First-principles data

We ran r2SCAN on Cu1 Ru3 (Pmm2, no. 25) and found that its volume is 13.2 Å³/atom.
When Ag2 Al3 Co1 (P3m1, no. 156) is calculated with EAM (force field) (remark: doubtful: it relaxed to a cell whose proportions differ from the given one's by over 8%), the volume is 15.9 Å³/atom.
When Li1 Te2 Tl1 (I-42d, no. 122) is calculated with PBEsol, the volume is 33.3 Å³/atom.
When CsHgN3O6 (R3) is calculated with r2SCAN, the volume is 15.5 Å³/atom.
We ran MACE-MPA-0 (machine-learned potential) on Pd1 Pt5 (C2/m, no. 12) and found that its volume is 15.6 Å³/atom.
We ran PBEsol on Al2 Cu2 Hg1 S5 (P1, no. 1) (Cm order with 37% unlike pairs) and found that its volume is 19.8 Å³/atom.
We ran rSCAN on Nb1 S3 Sr1 (Pm-3m, no. 221) and found that its volume is 22.5 Å³/atom.
When Ca1 O6 Te1 Zr1 (P312, no. 149) is calculated with r2SCAN, the volume is 13.7 Å³/atom.
We ran GFN1-xTB (tight binding) on Al3 Ga5 P8 (Amm2, no. 38) and found that its volume is 22.1 Å³/atom.
We ran SevenNet-0 (machine-learned potential) on Al2PAs (R3m) and found that its volume is 22.1 Å³/atom.
When Ag3 Bi1 Ga2 Se6 (I-4, no. 82) is calculated with HSE06, the volume is 27.4 Å³/atom.
When As4 B1 In5 P2 (P4mm, no. 99) is calculated with MACE-MPA-0 (machine-learned potential), the volume is 22.3 Å³/atom.
When Cd2 O8 Zr3 (C2/m, no. 12) (+1.5% biaxial strain in the (010) plane) is calculated with PBEsol, the volume is 14.4 Å³/atom.
We ran GFN1-xTB (tight binding) on As3 In7 N1 P3 (R3m, no. 160) and found that its volume is 25.6 Å³/atom.
We ran LDA on orthorhombic BaCu2Se2 (+3% biaxial strain in the (001) plane) and found that its volume is 21.0 Å³/atom. As measured, unstrained BaCu2Se2 (Pnma) has a volume of 21.78 Å³/atom (diffraction).
When Sc3NiZn2 (P-3m1) is calculated with vdW-DF2, the volume is 18.6 Å³/atom.
When Al1 Ge1 Rh2 Y1 (P4/nmm, no. 129) is calculated with PBEsol, the volume is 17.2 Å³/atom.
We ran rev-vdW-DF2 on H2FeO2 (P-3m1) and found that its volume is 8.0 Å³/atom. Experimentally, H2FeO2 (Cmcm) has a volume of 7.45 Å³/atom (diffraction).
We ran PBEsol on AgMnTe2 (R3m) (remark: not the ground state) and found that its volume is 25.3 Å³/atom.
When Ba3ErVS6 (R-3c) is calculated with PBE, the volume is 25.6 Å³/atom.
When Al2 Ga1 In3 N6 (Pm, no. 6) (Pm order with 38% unlike pairs) is calculated with PBEsol, the volume is 12.9 Å³/atom.
We ran PBEsol on VIr4Si5 (P3m1) and found that its volume is 15.3 Å³/atom.
When As1 Na1 O4 Zn1 (I-4, no. 82) is calculated with PBEsol, the volume is 14.5 Å³/atom.
We ran r²SCAN+D3(BJ) on Hf1 Pd1 S6 Zr1 (P1, no. 1) (-2% biaxial strain in the (010) plane) and found that its volume is 20.4 Å³/atom.
We ran PBEsol on Co2 Ni1 Pd1 Sn4 (Amm2, no. 38) and found that its volume is 16.7 Å³/atom.
We ran PET-OMAD-S+D3(BJ) (machine-learned potential) on F4 O2 Os1 (P61, no. 169) and found that its volume is 14.2 Å³/atom.
We ran HSE06 on D022 VAl3 and found that its volume is 14.4 Å³/atom.
We ran GFN1-xTB (tight binding) on Hg1 Pb3 Te4 (R-3m, no. 166) and found that its volume is 29.4 Å³/atom.
We ran rigid-ion Morse (force field) on Ge1 O8 Si2 Sn1 (Pm, no. 6) and found that its volume is 9.5 Å³/atom.
We ran HSE06+D3 on C1 Se2 (Pnma, no. 62) (at 8 GPa) and found that its volume is 20.2 Å³/atom.
When In2 S3 (Pnma, no. 62) is calculated with rev-vdW-DF2, the volume is 25.5 Å³/atom. In the lab, In2 S3 (R-3c) shows a volume of 21.83 Å³/atom (diffraction).
When Fe6 Mn3 Ni4 Pt2 (P-1, no. 2) is calculated with PBEsol (remark: doubtful), the volume is 11.1 Å³/atom.